At the HSE06@PBE level, moschelite (mercury(I) iodide) shows a calculated band gap of 2.19 eV. Experiment gives it a band gap of 2.37 eV (at 300 K, by optical absorption, on a single crystal).
At the SevenNet-0 (machine-learned potential) level, CuAgO (Cmcm) (remark: doubtful: it relaxed to a cell whose proportions differ from the given one's by over 8%) shows a volume of 14.7 Å³/atom.
At the GGA-PBEsol level, MnRu3 (P4/mmm) (remark: doubtful) shows a resistivity times mean free path, ρλ (in the basal plane) of 3.837 10⁻¹⁶ Ω m² and a resistivity times mean free path, ρλ (along c) of 4.526 10⁻¹⁶ Ω m².
According to PBE+U, Cr3CuYO8 (P3m1) has a net magnetic moment of 0.46 μB/atom.